Calculated properties

Within DFT (PBEsol), RbLi₂SbCl₆ (space group R3̄) is found to have a V/N of 28.6 Å3/atom.
scandium oxide chloride (space group Pmmn) was studied in MVS, where its theoretical bandgap equals 4.98 eV.
RbKSnCl₆ (space group I4̄) was studied in DFT (PBEsol), where its elastic stiffness coefficient c33 equals 16.36 GPa, its elastic stiffness coefficient c44 equals 3.93 GPa, its Poisson's ratio from the Hill-averaged bulk and shear moduli equals 0.331, its vL (polycrystal) equals 2.449 km s⁻¹, its transverse wave speed cT in a polycrystalline solid equals 1.231 km s⁻¹ and its Debye temperature from elastic constants equals 134.9 K.
Within r2SCAN+D3(BJ), AlPS₂Se₂ (space group P1) is found to have a V/N of 24.0 Å3/atom.
LaRuIrAsP (space group C222₁) was studied in PBEsol+DMFT, where its maximum PM-phase persistent d-shell moment equals 0.000 Bohr magnetons, its largest instantaneous d-electron local moment equals 1.449 Bohr magnetons and its ratio of the quasiparticle effective mass to the band mass equals 1.035.
RuPd₈ (space group I4/mmm) was studied in DFT (PBEsol), where its V/N equals 14.5 Å3/atom.
zinc telluride (space group P6₄22) (under 6 GPa pressure) was studied in hybrid DFT (HSE06), where its theoretical bandgap equals 1.55 eV. When ZnTe (phase not stated) at ambient pressure is measured, the band gap is 2.25 eV (direct, mainly room-temperature values).
Within B3LYP, n = 2 Ruddlesden–Popper Ba₃Hf₂S₇ (+2.4% [110]/[001] shear strain) is found to have a theoretical bandgap of 1.93 eV.
LiH₃O₂ (space group C2/m) ((001) biaxial strain, ε∥ = +1.5%, ε⊥ = 0) was studied in HSE06+D3, where its average nearest-neighbor distance ⟨dNN⟩ equals 1.149 Å, its shortest bond length from O to its first coordination sphere equals 0.967 Å and its longest O bond length in the first coordination shell equals 1.002 Å.
Within EAM (force field), Ti₂Pt₃Ni₃ (space group Pmmm) (+0.5% axial strain in the [010] direction) is found to have a V/N of 13.7 Å3/atom.
Al₃PAs₂ (space group I4̄m2) was studied in r2SCAN+D3(BJ), where its theoretical min. direct gap equals 2.185 eV.
HfPdAg (space group I4mm) (+0.5% uniaxial strain along [110]) was studied in DFT (PBEsol), where its V/N equals 17.1 Å3/atom.
MnIn₂ (space group P4/mmm) was studied in r2SCAN+SOC, where its density of states within about 0.2 eV of the Fermi energy equals 0.514 states/eV per atom, its maximum local spin moment equals 3.659 Bohr magnetons and its largest orbital moment magnitude on any atom equals 0.012 Bohr magnetons.
Within DFT (PBEsol), Co4AgRu5 (space group P4/mmm) (+2% uniaxial strain along [100]) is found to have a V/N of 12.5 Å3/atom.
Nb₂Pd₃Pt₃ (space group Pmmm) was studied in DFT (r2SCAN), where its V/N equals 15.4 Å3/atom.
Within DFT (PBEsol), Ga₃Al₂P₄Sb (space group R3m) is found to have a B0 of 74 GPa.
Au₂Sn₃Pb (space group Pn3̄m) was studied in DFT (PBEsol) (remark: without LO-TO splitting), where its maximum zone-center phonon frequency (no LO-TO splitting) equals 132 1/cm.
C9H7P3 (space group P-1) (-1% biaxial strain in the (001) plane) was studied in r2SCAN+D3(BJ), where its V/N equals 12.9 Å3/atom.
Hf2N2Se (space group P63/mmc) was studied in hybrid DFT (HSE06), where its theoretical min. direct gap equals 2.807 eV and its median energy of optical excitations equals 6.926 eV.
AgSbS16F6 (space group C2/c) (at 0.5 GPa) was studied in rVV10, where its V/N equals 20.9 Å3/atom. Experiment gives AgSbS16F6 (C2/c) at ambient pressure a volume of 21.92 Å³/atom (diffraction).
Within SOGGA, Zr₂ZnAl (space group P4/mmm) is found to have a Debye temperature from elastic constants of 351.8 K.
Within DFT (LDA), U₂RuGa₈ (space group P4/mmm) (+0.8% axial strain in the [001] direction) (remark: not the ground state; doubtful) is found to have a magnetization M of 0.20 μB per atom.
BeMn₃Te₄ (space group P4̄m2) was studied in DFT (PBEsol), where its maximum local spin moment equals 4.089 Bohr magnetons.
Within DFT (PBEsol), In3NiAl3Ge2 (space group P-62m) is found to have a V/N of 18.5 Å3/atom.